First-principles data

formula  space group  case  functional  remark  result  observed
(11-20) HgMgSeTe surface  R3m  13.5 Å film  r2SCAN+D4  -  computed band-gap energy 1.33 eV  -
MoWTe4  P-1  neutral Mo vacancy, 24-atom cell, from the pure elements  PET-OMat-S (machine-learned potential)  doubtful: it includes the strain energy of another functional's geometry  ΔEf 2.87 eV  -
FeCoO2  P4/mmm  (110) surface, 6.3 Å film  revPBE  not the ground state  total magnetic moment per atom 1.74 μB/atom  -
4H-metallic silver  P6₃/mmc  -  SevenNet-0 (machine-learned potential)  -  V/N 18.1 Å^3/atom  volume 18.04 Å³/atom (diffraction)